First-principles data

With LAK, we obtain for cubic niobium monoboride (#225) a theoretical band gap of 0.00 eV. Measurements on NbB (B_f, Cmcm) find a band gap of 0 eV (a metal, no gap).
Calculations on a neutral hafnium self-interstitial ($\mathrm{Hf_{i}}$) in hexagonal Hf$_{2}$CSi (#194) (32-atom host supercell) with optB88-vdW yield an electronic density of states near the Fermi level (within about 0.4 eV) of 0.383 states/eV per atom.
With PBEsol, we obtain for a neutral S vacancy (site 2 of 7) in Mg4Zn4S7Se (Pm) (32-atom cell, from the pure elements) an energy of formation of 3.82 eV.
Calculations on Zn substituting for Ga in In2Ga2AlSb5 (I-4m2) (1 in 6) with r2SCAN+SOC (remark: doubtful: it includes the strain energy of another functional's geometry) yield a substitution energy of 0.44 eV.
Calculations on a neutral chlorine vacancy (VCl) (site 1 of 3) in triclinic potassium manganese chloride (#2) (30-atom supercell, referenced to the pure elements) with LDA (remark: doubtful: it includes the strain energy of another functional's geometry) yield an energy of formation of 4.06 eV.
Calculations on tetragonal Ta$_{6}$PdRhPt$_{4}$ (#139) with HISS yield a theoretical band gap of 0.00 eV.
With r²SCAN, we obtain for P substituting for S (site 2 of 6) in Cd3Zn5S6Te2 (P3m1) (1 in 18) a substitution energy of 2.22 eV.
Calculations on monoclinic Mg$_{3}$ZnCd$_{2}$S$_{3}$Se$_{3}$ (#8) with PET-OMAD-S (machine-learned potential) yield a G$_{VRH}$ of 16.69 GPa, an aggregate Young's modulus Y (VRH) of 45.43 GPa, a highest zone-center phonon frequency of the computed cell of 340.1 cm⁻¹, an enthalpy of mixing ΔH$_{mix}$ from the Cm end members MgZnSSe and MgCdSSe of -2.016 meV/atom, a VRH Poisson's ratio of 0.361 and a longitudinal sound velocity v$_{l}$ (polycrystalline) of 4.401 km/s.
Calculations on Al4N3P (P3m1) with PET-MAD-S 1.6 (machine-learned potential) (remark: without LO-TO splitting) yield a highest optical phonon frequency at Γ of 774 cm⁻¹.
Calculations on a neutral strontium vacancy (VSr) in tetragonal SrLaSi$_{4}$ (#119) (30-atom supercell, referenced to the pure elements) with optB88-vdW (remark: doubtful: it includes the strain energy of another functional's geometry) yield an energy of formation of 3.12 eV.
With r2SCAN+D3(BJ)-ATM, we obtain for a neutral oxygen vacancy (VO) (next to 1 Li and 2 Ti) in orthorhombic LiScTi$_{2}$O$_{6}$ (#26) (40-atom supercell, referenced to the pure elements) an energy of formation of 6.21 eV.
With LDA, we obtain for a tetragonal KRh$_{2}$P$_{2}$(101) slab (#139) (11.1 Å thick film) an electronic density of states near the Fermi level (within about 0.2 eV) of 0.491 states/eV per atom.
Calculations on a tetragonal Mg$_{4}$PdAl(100) slab (#97) (10.1 Å thick film) with MS-B86bl yield a work function of 3.44 eV.
With r²SCAN, we obtain for a hexagonal Ca$_{3}$STe$_{2}$(10$\bar{1}$0) slab (#194) (3.7 Å thick film) a surface energy γ of 0.69 J/m2.
Calculations on tetragonal Cs$_{2}$GeCl$_{4}$Br$_{2}$ (#139) with AM05 yield a bulk modulus K of 10 GPa.
Calculations on a neutral tungsten vacancy (VW) (site 2 of 6) in orthorhombic ordered Hf$_{0.5}$Ti$_{0.5}$W$_{7}$ (#65) (32-atom host supercell) with PBEsol yield an electronic density of states near the Fermi level (within about 0.4 eV) of 0.609 states/eV per atom.
Calculations on a monoclinic cadmium metastannate(010) slab (#11) (8.1 Å thick film) with HSEsol yield a theoretical minimum direct energy gap of 2.244 eV. As measured, bulk CdSnO3 (Pnma) has an optical gap of 3.0 eV (at an unstated temperature).
Calculations on rhombohedral perovskite lanthanum manganite with HSE06 yield a theoretical band gap of 0.00 eV. Experiment gives LaMnO3 (orthorhombic perovskite, Pnma) a band gap of 1.3 eV.
Calculations on an orthorhombic TiPtSi$_{2}$(100) slab (#31) (4.0 Å thick film) with r²SCAN yield an electronic density of states near the Fermi level (within about 0.2 eV) of 0.507 states/eV per atom.
With LDA, we obtain for a monoclinic Ir$_{2}$In$_{5}$(001) slab (#15) (7.6 Å thick film) (remark: doubtful: it includes the strain energy of another functional's geometry) a surface energy γ of 1.12 J/m2.
Calculations on Be2Ge2P3Sb (C2) with PBEsol yield a G$_{VRH}$ of 56.36 GPa, an aggregate Young's modulus Y (VRH) of 136.8 GPa, a VRH Poisson's ratio of 0.213, a longitudinal sound velocity v$_{l}$ (polycrystalline) of 6.114 km/s, a polycrystalline transverse sound velocity of 3.691 km/s and a Debye temperature derived from elastic moduli of 455.6 K.
Calculations on S substituting for Ga in Ga2Te5 (I4/m) (1 in 8) with r²SCAN yield a lattice parameter a of 8.146 angstrom, a unit-cell edge length c of 6.969 angstrom, a ⟨d$_{NN}$⟩ (dopant site, 4-fold coordination) of 2.837 angstrom and a volume change per atom of 0.724 %.
Calculations on tetragonal Hf$_{4}$NbN$_{4}$ (#87) with MACE-MPA-0 (machine-learned potential) (remark: without LO-TO splitting) yield a highest optical phonon frequency at Γ of 511 cm⁻¹.
With PBEsol, we obtain for the (001) surface of FePt2Ni6 (C2/m) (21.6 Å film) a surface energy γ of 2.59 J/m2.
Calculations on a neutral platinum antisite on the gold site (PtAu) in orthorhombic Ca$_{2}$PtAu (#38) (24-atom host supercell) with GAM yield an electronic density of states near the Fermi level (within about 0.4 eV) of 0.383 states/eV per atom.
With HSE06, we obtain for VSn (P6/mmm) a theoretical band gap of 0.00 eV.
Calculations on a neutral Sc vacancy in ScZrNi2 (Fm-3m) (32-atom cell) with r²SCAN yield a mean radial displacement of the defect's first coordination shell (positive outward) of 0.192 angstrom and a largest atomic shift in the host crystal of 0.199 angstrom.
Calculations on a hexagonal Zr$_{3}$Ir$_{2}$RhAl$_{3}$(10$\bar{1}$0) slab (#189) (12.2 Å thick film) with PBEsol yield a surface energy γ of 2.27 J/m2.
Calculations on a tetragonal BaMnFeAs$_{2}$(100) slab (#119) (7.9 Å thick film) with r2SCAN+rVV10 yield an electronic density of states near the Fermi level (within about 0.2 eV) of 0.538 states/eV per atom and a largest local magnetic moment (spin contribution) of 3.893 μB.
Calculations on an orthorhombic BaCaCdSb$_{2}$(100) slab (#36) (9.4 Å thick film) with HSE12s yield an E$_{vac}$ − E$_{CBM}$ of 2.84 eV.
Calculations on Pd substituting for Cu (10-fold site) in Ir2Cu3Al5 (C2/m) (1 in 12) with r²SCAN yield an electronic density of states near the Fermi level (within about 0.4 eV) of 0.288 states/eV per atom.
With r²SCAN, we obtain for a monoclinic Zr$_{2}$RhAu$_{6}$(010) slab (#12) (7.7 Å thick film) an average nearest-neighbor distance of 2.703 angstrom, a height difference between the highest and lowest nuclei in the film of 6.132 angstrom and a shortest nearest-neighbor distance of 2.508 angstrom.